We ran PBEsol on Ti₄Al in I4/m (remark: doubtful) and found that its resistivity from phonons at 300 K (in the basal plane) is 108.2 μΩ cm, its resistivity from phonons at 300 K (along c) is 131.9 μΩ cm, its electron-phonon coupling constant λ is 0.868 and its electrons' mean free path at 300 K is 1.183 nm. When TaZn2Sb in I-4m2 is calculated with r2SCAN, the resistivity from phonons at 300 K (in the basal plane) is 23.79 μΩ cm, the resistivity from phonons at 300 K (along c) is 53.80 μΩ cm, the electron-phonon coupling constant λ is 0.183 and the electrons' mean free path at 300 K is 18.03 nm. We ran r2SCAN on LaPtZn2 in R3m and found that its resistivity from phonons at 300 K (in the basal plane) is 33.44 μΩ cm, its resistivity from phonons at 300 K (along c) is 107.8 μΩ cm, its electron-phonon coupling constant λ is 0.779 and its electrons' mean free path at 300 K is 3.734 nm. We ran r2SCAN on Ti₃IrGa₅ in P-62m and found that its resistivity from phonons at 300 K (in the basal plane) is 142.7 μΩ cm, its resistivity from phonons at 300 K (along c) is 109.6 μΩ cm, its electron-phonon coupling constant λ is 0.819 and its electrons' mean free path at 300 K is 2.097 nm. We ran r2SCAN on HfTaAg in P4/nmm and found that its resistivity from phonons at 300 K (in the basal plane) is 25.02 μΩ cm, its resistivity from phonons at 300 K (along c) is 44.20 μΩ cm, its electron-phonon coupling constant λ is 0.591 and its electrons' mean free path at 300 K is 4.151 nm. We ran r2SCAN on Zr₂NS in P6₃/mmc (in the Zr₂CS lattice) and found that its resistivity from phonons at 300 K (in the basal plane) is 26.20 μΩ cm, its resistivity from phonons at 300 K (along c) is 69.14 μΩ cm, its electron-phonon coupling constant λ is 0.730 and its electrons' mean free path at 300 K is 3.914 nm. When SrZn₂PtGe in I4mm (in the SrMg₂PtGe lattice) is calculated with PBEsol, the resistivity from phonons at 300 K (in the basal plane) is 37.62 μΩ cm, the resistivity from phonons at 300 K (along c) is 20.56 μΩ cm, the electron-phonon coupling constant λ is 0.609 and the electrons' mean free path at 300 K is 5.277 nm. We ran r2SCAN on VWGe in P-62m (remark: doubtful) and found that its resistivity from phonons at 300 K (in the basal plane) is 278.0 μΩ cm, its resistivity from phonons at 300 K (along c) is 119.3 μΩ cm, its electron-phonon coupling constant λ is 0.867 and its electrons' mean free path at 300 K is 1.356 nm. We ran r2SCAN on TiZn₃Ga₃ in R-3m and found that its resistivity from phonons at 300 K (in the basal plane) is 14.64 μΩ cm, its resistivity from phonons at 300 K (along c) is 21.48 μΩ cm, its electron-phonon coupling constant λ is 0.307 and its electrons' mean free path at 300 K is 11.31 nm. We ran PBEsol on TaTiSi in P-62m (remark: doubtful) and found that its resistivity from phonons at 300 K (in the basal plane) is 93.00 μΩ cm, its resistivity from phonons at 300 K (along c) is 111.1 μΩ cm, its electron-phonon coupling constant λ is 0.372 and its electrons' mean free path at 300 K is 3.073 nm. When Nb₂Al₃ in P4/m (in the Zr₂Al₃ lattice) is calculated with r2SCAN, the resistivity from phonons at 300 K (in the basal plane) is 53.05 μΩ cm, the resistivity from phonons at 300 K (along c) is 44.43 μΩ cm, the electron-phonon coupling constant λ is 0.622 and the electrons' mean free path at 300 K is 3.424 nm. We ran r2SCAN on BaPd2P2 in P4/mmm and found that its resistivity from phonons at 300 K (in the basal plane) is 14.25 μΩ cm, its resistivity from phonons at 300 K (along c) is 39.31 μΩ cm, its electron-phonon coupling constant λ is 0.341 and its electrons' mean free path at 300 K is 12.60 nm. We ran r2SCAN on Mg₂ScAg in P4mm (in the Mg₂ScCu lattice) and found that its resistivity from phonons at 300 K (in the basal plane) is 8.883 μΩ cm, its resistivity from phonons at 300 K (along c) is 10.31 μΩ cm, its electron-phonon coupling constant λ is 0.243 and its electrons' mean free path at 300 K is 13.05 nm. We ran r2SCAN on LuScIn in P4/nmm and found that its resistivity from phonons at 300 K (in the basal plane) is 86.89 μΩ cm, its resistivity from phonons at 300 K (along c) is 172.3 μΩ cm, its electron-phonon coupling constant λ is 0.633 and its electrons' mean free path at 300 K is 2.713 nm. We ran r2SCAN on BaZnGa₂Ge in I-4m2 and found that its resistivity from phonons at 300 K (in the basal plane) is 36.64 μΩ cm, its resistivity from phonons at 300 K (along c) is 89.38 μΩ cm, its electron-phonon coupling constant λ is 0.629 and its electrons' mean free path at 300 K is 5.156 nm. When Mg4CuSi in I422 is calculated with r2SCAN, the resistivity from phonons at 300 K (in the basal plane) is 13.68 μΩ cm, the resistivity from phonons at 300 K (along c) is 11.45 μΩ cm, the electron-phonon coupling constant λ is 0.361 and the electrons' mean free path at 300 K is 11.87 nm. We ran r2SCAN on SrAgPd2Ga in I-4m2 and found that its resistivity from phonons at 300 K (in the basal plane) is 21.86 μΩ cm, its resistivity from phonons at 300 K (along c) is 77.65 μΩ cm, its electron-phonon coupling constant λ is 0.419 and its electrons' mean free path at 300 K is 7.435 nm. When Rh3In in P63/mmc is calculated with r2SCAN, the resistivity from phonons at 300 K (in the basal plane) is 18.16 μΩ cm, the resistivity from phonons at 300 K (along c) is 18.57 μΩ cm, the electron-phonon coupling constant λ is 0.266 and the electrons' mean free path at 300 K is 8.077 nm. When BaCuInSn in R3m (in the BaPdInSn lattice) is calculated with r2SCAN, the resistivity from phonons at 300 K (in the basal plane) is 44.99 μΩ cm, the resistivity from phonons at 300 K (along c) is 106.3 μΩ cm, the electron-phonon coupling constant λ is 0.346 and the electrons' mean free path at 300 K is 8.257 nm. When Hf₂GaC in R-3m (in the Ti₂GaC lattice) is calculated with r2SCAN, the resistivity from phonons at 300 K (in the basal plane) is 10.97 μΩ cm, the resistivity from phonons at 300 K (along c) is 24.23 μΩ cm, the electron-phonon coupling constant λ is 0.308 and the electrons' mean free path at 300 K is 10.86 nm. When LaMgPd₂Zn in I-4m2 (in the SrMgPd₂Zn lattice) is calculated with PBEsol, the resistivity from phonons at 300 K (in the basal plane) is 17.15 μΩ cm, the resistivity from phonons at 300 K (along c) is 23.57 μΩ cm, the electron-phonon coupling constant λ is 0.388 and the electrons' mean free path at 300 K is 7.290 nm. When TaHfC₂ in R3m is calculated with r2SCAN, the resistivity from phonons at 300 K (in the basal plane) is 43.11 μΩ cm, the resistivity from phonons at 300 K (along c) is 109.3 μΩ cm, the electron-phonon coupling constant λ is 0.865 and the electrons' mean free path at 300 K is 2.444 nm. When Ti₂HfZn in I4/mmm (in the Ti₂NbZn lattice) is calculated with r2SCAN, the resistivity from phonons at 300 K (in the basal plane) is 46.95 μΩ cm, the resistivity from phonons at 300 K (along c) is 50.44 μΩ cm, the electron-phonon coupling constant λ is 0.280 and the electrons' mean free path at 300 K is 4.970 nm. We ran r2SCAN on SrMg₆Y in P4/mmm and found that its resistivity from phonons at 300 K (in the basal plane) is 22.00 μΩ cm, its resistivity from phonons at 300 K (along c) is 17.18 μΩ cm, its electron-phonon coupling constant λ is 0.380 and its electrons' mean free path at 300 K is 6.898 nm. When HfNbMo₂N₄ in P3m1 is calculated with PBEsol (remark: doubtful), the resistivity from phonons at 300 K (in the basal plane) is 67.33 μΩ cm, the resistivity from phonons at 300 K (along c) is 351.2 μΩ cm, the electron-phonon coupling constant λ is 2.157 and the electrons' mean free path at 300 K is 1.429 nm. We ran r2SCAN on BaLaZn₂Sn₂ in P-3m1 and found that its resistivity from phonons at 300 K (in the basal plane) is 74.82 μΩ cm, its resistivity from phonons at 300 K (along c) is 3284 μΩ cm, its electron-phonon coupling constant λ is 0.480 and its electrons' mean free path at 300 K is 3.817 nm. We ran PBEsol on Ti₂W₃N₅ in P-6m2 and found that its resistivity from phonons at 300 K (in the basal plane) is 40.18 μΩ cm, its resistivity from phonons at 300 K (along c) is 74.36 μΩ cm, its electron-phonon coupling constant λ is 0.454 and its electrons' mean free path at 300 K is 5.665 nm. When ZrAuGa₂ in P4/mmm is calculated with r2SCAN, the resistivity from phonons at 300 K (in the basal plane) is 20.81 μΩ cm, the resistivity from phonons at 300 K (along c) is 16.45 μΩ cm, the electron-phonon coupling constant λ is 0.398 and the electrons' mean free path at 300 K is 8.635 nm. We ran r2SCAN on rutile-type RuO₂ and found that its resistivity from phonons at 300 K (in the basal plane) is 30.30 μΩ cm, its resistivity from phonons at 300 K (along c) is 36.25 μΩ cm, its electron-phonon coupling constant λ is 0.631 and its electrons' mean free path at 300 K is 5.471 nm. Experimentally, it has a resistivity of 40 μΩ cm (298 K) and a resistivity of 36 μΩ cm (along c, 295 K, AC four-probe). When SrAuZn₂Ge in I4mm (in the CaAuZn₂Ge lattice) is calculated with r2SCAN, the resistivity from phonons at 300 K (in the basal plane) is 14.25 μΩ cm, the resistivity from phonons at 300 K (along c) is 8.621 μΩ cm, the electron-phonon coupling constant λ is 0.309 and the electrons' mean free path at 300 K is 13.23 nm. We ran PBEsol on Ru₂Ir in P6₃/mmc and found that its resistivity from phonons at 300 K (in the basal plane) is 7.235 μΩ cm, its resistivity from phonons at 300 K (along c) is 6.899 μΩ cm, its electron-phonon coupling constant λ is 0.405 and its electrons' mean free path at 300 K is 7.771 nm. We ran r2SCAN on Ba₂GeAl in R3m and found that its resistivity from phonons at 300 K (in the basal plane) is 41.66 μΩ cm, its resistivity from phonons at 300 K (along c) is 115.6 μΩ cm, its electron-phonon coupling constant λ is 0.382 and its electrons' mean free path at 300 K is 6.654 nm.